With DFT-PBEsol, we obtain for InGa₃Al₂P₆ in #156 a bulk modulus of 81 GPa.
Calculations on Cs2Hg2Br2ICl3 in Pm with DFT-r2SCAN yield a mean distance from I to its nearest neighbour of 2.749 Å and a mean distance from Cl to its nearest neighbour of 2.482 Å.
Calculations on palmierite-type Ba₃Nb₂O₈ in #166 (under biaxial strain of -2.4% in the (0001) plane, other dimensions fixed) with DFT-r2SCAN yield a mean distance to the nearest neighbour of 2.019 Å, a shortest distance from Nb to its first shell of neighbours of 1.838 Å and a longest distance from Nb to its first shell of neighbours of 1.842 Å.
With DFT-PBEsol, we obtain for Li₂B₂ZrO₆ in #166 a volume of 11.1 Å³ per atom.
With DFT-PBEsol, we obtain for Pt₅Zn₃ in #166 a volume of 14.4 Å³ per atom.
With PET-OMat-S+D3(BJ) (machine-learned potential), we obtain for Cs₂NaInI₄ in #10 a bulk modulus of 13 GPa.
Calculations on CsKCdS₂ in #156 with DFT-PBEsol yield a volume of 31.4 Å³ per atom.
Calculations on ordered Ga₀.₂₅Al₀.₇₅N in #12 ((001)-plane biaxial strain: -0.5%) with DFT-r2SCAN yield a volume of 8.5 Å³ per atom.
With DFT-PBEsol, we obtain for TaVGa in Imma (remark: without LO-TO splitting) a top optical phonon of 408 cm⁻¹.
Calculations on FeAsO₄ in #109 with DFT-PBEsol yield a volume of 9.0 Å³ per atom. When FeAsO4 (P21/c) is measured, the volume is 12.36 Å³/atom (diffraction).
Calculations on LuScInF₇ in #38 with SG4 (remark: doubtful: it includes the strain energy of another functional's geometry) yield an energy of formation of -3.40 eV per atom.
Calculations on Cd₃Al₃Bi₃SeS₂ in #8 with DFT-PBEsol (remark: without LO-TO splitting) yield a top optical phonon of 388 cm⁻¹.
With PBEsol+DMFT, we obtain for VP in I41md (on the lattice of WP) a calculated band gap of 0.00 eV.
Calculations on Sr₂CaTe₃ in #164 with MACE-MPA-0 (machine-learned potential) yield a lowest optical phonon at the zone centre (negative if imaginary) of 61.36 cm⁻¹.
With PET-OMAD-S (machine-learned potential), we obtain for WC-type ZrSe a shear modulus (Hill average) of 77.97 GPa, a Young's modulus (Hill average) of 192.4 GPa, an elastic constant C11 of 182.8 GPa, an elastic constant C12 of 65.16 GPa, an elastic constant C13 of 91.68 GPa and an elastic constant C33 of 241.6 GPa.
Calculations on RbCu₃Se₂ in #164 with PET-OMAD-S (machine-learned potential) yield a bulk modulus of 18 GPa.
Calculations on NaAlS2 in R3m with PET-OMat-S (machine-learned potential) yield an energy of formation of -1.16 eV per atom.
With MACE-MPA-0 (machine-learned potential), we obtain for SnGe2SiO8 in P2/m a bulk modulus of 212 GPa.
With DFT-PBEsol, we obtain for BeHgMg2Se4 in R3m (on the lattice of BeHgMg2S4) a lowest optical phonon at the zone centre (negative if imaginary) of -36.06 cm⁻¹.
Calculations on ordered ZnS₀.₄Se₀.₆ in #160 with DFT-PBEsol (remark: doubtful) yield a lattice thermal conductivity along the c axis at 300 K of 11.08 W/(m K).
With r2SCAN+SOC, we obtain for Zr₂ZnAl₃ in #166 a volume of 17.3 Å³ per atom.
With DFT-r2SCAN, we obtain for Ca₂NiAuN in #123 a Drude plasma energy (mean over directions) of 3.169 eV, a Drude plasma energy (in the basal plane) of 2.488 eV, a Drude plasma energy (along c) of 4.212 eV, a resistivity times mean free path, ρλ (mean over directions) of 23.59 10⁻¹⁶ Ω m², a resistivity times mean free path, ρλ (in the basal plane) of 39.12 10⁻¹⁶ Ω m² and a resistivity times mean free path, ρλ (along c) of 13.15 10⁻¹⁶ Ω m².
With DFT-r2SCAN, we obtain for In₂SnS in #122 a lattice constant a of 6.233 Å, a lattice constant c of 12.79 Å, a density of 5.085 g/cm³, a mean distance to the nearest neighbour of 2.694 Å and a mean distance from Sn to its 4 nearest neighbours of 2.783 Å.
Calculations on Zr₃Rh in #223 with DFT-HSE06 (remark: without LO-TO splitting) yield a top optical phonon of 235 cm⁻¹.